LiCuCoO2 in Pnma by PBE+U -> cell length a 5.884 Å, b-axis length 2.955 Å, unit cell dimension c 12.03 Å
Zn2Mn3O8 in C2/m by DFT-PBEsol -> theoretical band-gap energy 0.6 eV
body-centered cubic magnesium metal by DFT-PBE -> cell volume per atom 23 Å3/atom [experimental value: Mg (P63/mmc): volume = 23.24 Å³/atom (diffraction)]
Tl4GaAlSb6 in Pm by DFT-PBE (remark: doubtful) -> DOS within ~0.4 eV of E_F 0.132 states/eV per atom
triphylite (LFP), under biaxial strain of +0.8% in the (100) plane by DFT-PBE (remark: not the ground state) -> net spin moment 0.6 μB/atom [experimental value: unstrained LiFePO4 (orthorhombic olivine, Pnma): saturation moment per atom = 0.6286 μB (single crystal, in a saturating field, 5 K, pulsed-field magnetization)]
zb-manganese arsenide by DFT (LDA) -> net spin moment 1.3 μB/atom [experimental value: MnAs (phase not stated): saturation moment per atom = 1.7 μB (saturation moment at 0 K)]
GaAl2N3 in Pmmn by DFT-PBEsol -> theoretical minimum direct band gap 2.727 eV [experimental value: GaAl2N3 (alloy, P63mc): band gap = 4.87 eV (film, optical transmittance and reflectance)]
ZrVC2 in C2/m, -1.6% uniaxial strain parallel to [100] by DFT-r2SCAN -> DOS within ~0.2 eV of E_F 0.423 states/eV per atom, total energy per atom referenced to zero strain 3.409 meV atom⁻¹, axial stress under uniaxial loading (tensile positive) -6.186 GPa
CuAu-ordered InGaP2, +1.5% uniaxial strain parallel to [110] by GFN1-xTB (tight binding) -> cell volume per atom 24 Å3/atom
tetragonal rutile vanadium dioxide, +2.4% biaxial strain in (001), no Poisson relaxation by WC -> net spin moment 0.3 μB/atom
VSTe in P-3m1 by DFT (LDA) (remark: doubtful) -> incompressibility 54 GPa
nickel monosilicide in Pmmn by PET-OMat-S (machine-learned potential) -> cell volume per atom 12 Å3/atom [experimental value: NiSi (Pnma): volume = 12.09 Å³/atom (diffraction)]